First-principles data

r2SCAN meta-GGA predicts that Ca2ZnSi3 (#44) has a net magnetic moment μ of 0.00 Bohr magnetons per atom.
r2SCAN meta-GGA gives La2Ni2I (P21/m) a r2SCAN resistivity of a square wire of width 8 nm at 300 K of 121.7 μΩ cm.
HSE06 hybrid DFT predicts that RbTlH2S2 (#87) has a formation energy of -0.53 eV per atom.
PBE, from the optical spectrum predicts that Lu4NH4 (#164) (wavelength: 633, thickness: 10) has a plasma frequency of the Drude term of 2.57 eV.
r2SCAN+rVV10 predicts that RbPS3 (#160) has a V/N of 28.6 Å³ per atom.
r2SCAN meta-GGA gives KRh2B2 (#139) a net magnetic moment μ of 0.00 Bohr magnetons per atom.
r2SCAN+rVV10 predicts that AuThTe5 (Cmcm) has a V/N of 35.0 Å³ per atom.
HSE06 hybrid DFT gives CuCd2I5 (#11) a calculated E_g^dir of 2.60 eV.
r2SCAN meta-GGA predicts that TiW (#227) has a maximum atomic magnetic moment μ_max of 0.66 Bohr magnetons, a saturation magnetization of 0.30 T, a magnitude of the spin polarisation P at the Fermi energy of 23 % and an energy gain of the FM state over the most stable alternative spin configuration of 7 meV per magnetic atom.
DFT (PBEsol) predicts that SrAg2Ge2 (I4/mmm) has a ρ_ph(300 K) along the most conductive axis of 8.16 μΩ cm, a ratio of the resistivity along the least conductive direction to that along the most conductive of 1.89, a phonon-limited electrical resistivity at 77 K from the Ziman formula of 2.19 μΩ cm, a temperature coefficient of resistivity (TCR) due to electron-phonon scattering at 300 K of 0.35 % per K, a τ_Drude(300 K) of 13.7 fs and a DFT-PBEsol intraband plasma frequency of 5.48 eV.
r2SCAN meta-GGA predicts that La4UReRu (#9) has a formation energy of -0.11 eV per atom.
r2SCAN+rVV10 gives Na3SbBr6 (#148) a V/N of 30.5 Å³ per atom.
HSE06 hybrid DFT predicts that SrGaGeH (#156) has a calculated E_g^dir of 1.23 eV, a ρ_calc of 4.98 g cm⁻³ and an energy relative to competing phases of -53 meV atom⁻¹.
a constant relaxation time in r2SCAN with spin-orbit coupling gives zinc uranate (ZnUO4) (#166) (temperature: 600, doping: 20) a thermopower at 600 K for electron doping of 10²⁰ cm⁻³ within the constant scattering time approximation of -488 μV K⁻¹ and a Seebeck coefficient at 600 K and a hole concentration of 10²⁰ cm⁻³ in the constant relaxation time approximation of 492 μV K⁻¹.
mBJ predicts that AgAu3O6 (#1) has a calculated mBJ band gap of 1.35 eV.
r2SCAN+rVV10 gives Y4SiCl6 (Pbam) a net magnetic moment μ of 0.00 Bohr magnetons per atom.
r2SCAN meta-GGA gives TaWTe2 (#174) a photon-energy span of the hyperbolic band of 0.00 eV, a CIE 1976 a,b chroma of 2, a CIE L* of 65, a CIELAB red–green component of 0.00, a b* value of -2 and a minimum plasma energy over polarizations of 0.83 eV.
r2SCAN meta-GGA gives L12 yttrium trialuminide a r2SCAN resistivity of a square wire of width 8 nm at 300 K of 29.5 μΩ cm.
DD-r2SCANH with spin-orbit coupling predicts that KNaAs2H4 (#140) has a DD-r2SCANH minimum direct gap minus fundamental gap of 0.35 eV.
HSE06 hybrid DFT predicts that Cs2CeCl6 (Fm-3m) has a calculated E_g^dir of 3.35 eV.
r2SCAN+rVV10 gives 2H-SnS2 (P-3m1) a ρ_calc of 4.39 g cm⁻³, an energy relative to competing phases of -86 meV atom⁻¹ and a cohesive energy of 3.73 eV per atom. When it is measured, the density is 4.5 g/cm³ (hexagonal) and the cohesive energy is 3.49 eV per atom (heats of formation).
r2SCAN meta-GGA predicts that K3(CO3)F (R-3c) has a ρ_calc of 2.55 g cm⁻³, an energy relative to competing phases of 3 meV atom⁻¹ and a cohesive energy of 4.61 eV per atom.
r2SCAN meta-GGA gives cubic perovskite rubidium calcium hydride a V/N of 18.4 Å³ per atom. Experiment gives it a volume of 18.80 Å³/atom (diffraction).
r2SCAN meta-GGA predicts that NaYSi2 (Amm2) has a formation energy of -0.43 eV per atom.
r2SCAN meta-GGA gives Y2ScTc2Si3 (#63) a V/N of 19.0 Å³ per atom.
r2SCAN meta-GGA predicts that Hg2GeSe2S2 (#5) has a formation energy of -0.29 eV per atom.
r2SCAN meta-GGA predicts that BaU4O12 (#229) has a maximum atomic magnetic moment μ_max of 0.90 Bohr magnetons and a saturation magnetization of 0.00 T.
r2SCAN+rVV10 gives AgSbCl6 (#148) a net magnetic moment μ of 0.00 Bohr magnetons per atom.
r2SCAN meta-GGA predicts that KSrTa2O6 (#123) has a net magnetic moment μ of 0.00 Bohr magnetons per atom.
r2SCAN, static, by perturbation theory predicts that niobium oxydichloride (NbOCl2) (#5) has a powder-averaged static SHG coefficient of 10.32 pm/V and a static SHG d_max (parallel polarizations) of 24.95 pm/V.
DFT (PBEsol) predicts that Na6SnSb (#187) has a calculated energy band gap of 0.00 eV.
r2SCAN meta-GGA gives BeGeO3 (#12) a CBM effective mass of 0.42 m₀.